Crystal  Symmetry  System  measured  Method  Remark  Result
Al<sub>2</sub>CTe  R3m  +3% shear strain between [1-100] and [0001]  -  rev-vdW-DF2  without LO-TO splitting  highest-frequency Γ mode without LO–TO splitting 677 cm⁻¹
ZnV2O6  C2  +1% uniaxial strain along [001]  unstrained ZnV2O6 (C2): volume = 11.07 Å³/atom (diffraction)  GGA-PBEsol  -  volume per atom 13.2 Å³/atom
VSi5C6  P-4m2  -  -  GFN1-xTB (tight binding)  -  elastic stiffness constant C<sub>33</sub> 249.7 GPa; elastic stiffness constant C<sub>44</sub> 103.0 GPa
Ag<sub>6</sub>GaSb  P-6m2  -  -  LDA+SOC  -  calculated band gap E<sub>g</sub> 0.00 eV
ordered InCl<sub>0.5</sub>Br<sub>0.5</sub>  -  sheet, +3% biaxial strain in its plane  -  GLLB-SC  -  average electron effective mass 0.37 m₀
SiO2  P6422  -2.4% biaxial strain in the (0001) plane  -  BKS (force field)  -  energy difference ΔE with respect to the unstrained lattice 7.883 meV atom⁻¹; average in-plane stress (tensile positive) -3.810 GPa
ZnAl6SnN8  Pm  -1.5% uniaxial strain along [010]  -  HSE06@PBE  -  calculated smallest direct gap 3.539 eV
ordered Ge<sub>1.5</sub>Sn<sub>1.5</sub>N<sub>4</sub>  P-6  -  -  PET-OMat-S (machine-learned potential)  -  formation energy 0.12 eV/atom
KLiBi2O6  R3m  -  -  GGA-PBE  -  formation energy -0.89 eV/atom
hexagonal close-packed La  -  +0.8% biaxial strain in the (0001) plane  unstrained La (Fm-3m): volume = 37.03 Å³/atom (diffraction)  LDA  -  volume per atom 32.9 Å³/atom
cubic BaTiO<sub>3</sub>  Pm-3m  -  Young's modulus = 120 GPa (cubic, ceramic, above Tc), C11 = 214 GPa (cubic), C12 = 140 GPa (cubic), C44 = 119 GPa (cubic); BaTiO3 (tetragonal, P4mm): shear modulus = 67 GPa (polycrystal, 293 K)  GGA-PBE  -  Voigt–Reuss–Hill shear modulus 106.4 GPa; Hill-averaged Young's modulus 261.8 GPa; elastic stiffness constant C<sub>11</sub> 279.6 GPa; elastic stiffness constant C<sub>12</sub> 102.7 GPa; elastic stiffness constant C<sub>44</sub> 120.5 GPa
Hf2TiSiO8  I-4m2  -  -  GGA-PBEsol  doubtful  min. Hf–1NN distance 2.062 Å
Ge<sub>3</sub>C  P-4m2  -  -  LDA  -  calculated band gap E<sub>g</sub> 0.00 eV
ordered Ge<sub>0.5</sub>Si<sub>2.5</sub>N<sub>4</sub>  Pm  -0.8% biaxial strain in the (010) plane  -  SevenNet-0+D3(BJ) (machine-learned potential)  -  energy difference ΔE with respect to the unstrained lattice 2.166 meV atom⁻¹; average in-plane stress (tensile positive) -4.082 GPa
CoAu<sub>2</sub>In<sub>3</sub>  P3m1  -  -  GGA-PBEsol  -  net magnetization 0.23 μB per atom
ZrNbF6  Fm-3m  +1.5% biaxial strain in the (001) plane  -  PW91  -  density of states within about 0.2 eV of the Fermi energy 1.054 states/eV per atom